Simulation summary

## rhombohedral YInTe2 in #166
r2SCAN+rVV10 results
bulk modulus B_0: 33 GPa

## Sr6BiAl(BO3)6 in R-3
DD-r2SCANH with spin-orbit coupling results
computed band-gap energy: 5.9 eV

## Sr2GaSbO6 in I4/m
HSEsol results
computed band-gap energy: 3.5 eV
observed: band gap = 3.83 eV (B-site ordered tetragonal double perovskite, powder, 300 K, diffuse reflectance)

## orthorhombic CuGeAsSe in #29
r2SCANh results
cell volume per atom: 22 Å^3/atom